Computed values

| compound | space group | system | method | volume [Å³ per atom] | lab value |
|---|---|---|---|---|---|
| orthorhombic MgCu₂O₃ | #59 | - | MACE-MPA-0 (machine-learned potential) | 10.4 | volume = 9.94 Å³/atom (diffraction) |
| monoclinic RbKCaSnO₄ | #10 | +1.5% biaxial strain in the (001) plane | PET-OMat-S (machine-learned potential) | 16.3 | - |
| tetragonal Mg₄NbSO₄ | #87 | - | PBEsol | 11.3 | - |
| trigonal SbGa₃P₄ | #156 | - | GFN1-xTB (tight binding) | 23.6 | - |
| KI2 | R-3m | - | LDA | 48.4 | - |
| hexagonal Au₂Al | #189 | - | HSE06 | 16.6 | - |
| cubic Ru₂CuAl | #225 | - | HSE06 | 12.9 | - |
| hexagonal HfPtZn | #189 | - | PET-OMat-S (machine-learned potential) | 17.3 | - |
| Au2Sn | I4/mmm | - | PBEsol | 19.4 | - |
| hexagonal ordered Mg₀.₇₅Cd₀.₂₅O | #187 | - | BEEF-vdW | 13.0 | - |
| rhombohedral ZnHfO₃ | #161 | - | r2SCAN | 11.5 | - |
| monoclinic CuSn | #11 | - | SevenNet-l3i5 (machine-learned potential) | 19.0 | CuSn (P63/mmc): volume = 19.33 Å³/atom (diffraction) |
| tetragonal Sc₃CoIn₂ | #123 | -1.2% biaxial strain in the (110) plane | HSE06 | 20.1 | - |
| D022 niobium trialuminide | #139 | - | r2SCAN+D3(BJ) | 15.5 | - |
| orthorhombic NiGe | Pnma | - | PBEsol | 13.1 | volume = 13.40 Å³/atom (diffraction) |
| monoclinic BaSr₂Zn₃O₆ | #5 | at 1.5 GPa | BEEF-vdW | 16.3 | - |